SCAN gives Na₅LiSe₆ (space group P-62m, #189) (P = 3 GPa) a calculated electronic band gap of 0.0 eV.
HSE06 predicts that Fe₄Se₃F₅ (space group Cmcm, #63) (remark: not the ground state) has a calculated electronic band gap of 0.0 eV.
HSE06@PBE gives CdZn₅S₅Se (space group P3m1, #156) (under biaxial strain of +1.6% in the (10-10) plane) a calculated electronic band gap of 2.0 eV.
PBE+D3(BJ) gives InGaS₂ (space group P-6m2, #187) (+2.25% biaxial strain parallel to (0001), zero out-of-plane strain) a calculated electronic band gap of 0.7 eV.
WC predicts that Ge6SiC5 (space group Cm) has a calculated electronic band gap of 0.0 eV.
HSE06 predicts that a sheet of LiBr has a calculated electronic band gap of 6.5 eV.
rSCAN predicts that Ga₈P₇As (space group R3, #146) (under biaxial strain of +1% in the (0001) plane) has a calculated electronic band gap of 0.3 eV.
Experiment gives PbSnO3 (Fd-3m) a band gap of 2.8 eV (powder, UV-vis diffuse reflectance). PBE predicts that cubic perovskite lead metastannate (space group Pm-3m, #221) has a calculated electronic band gap of 1.1 eV.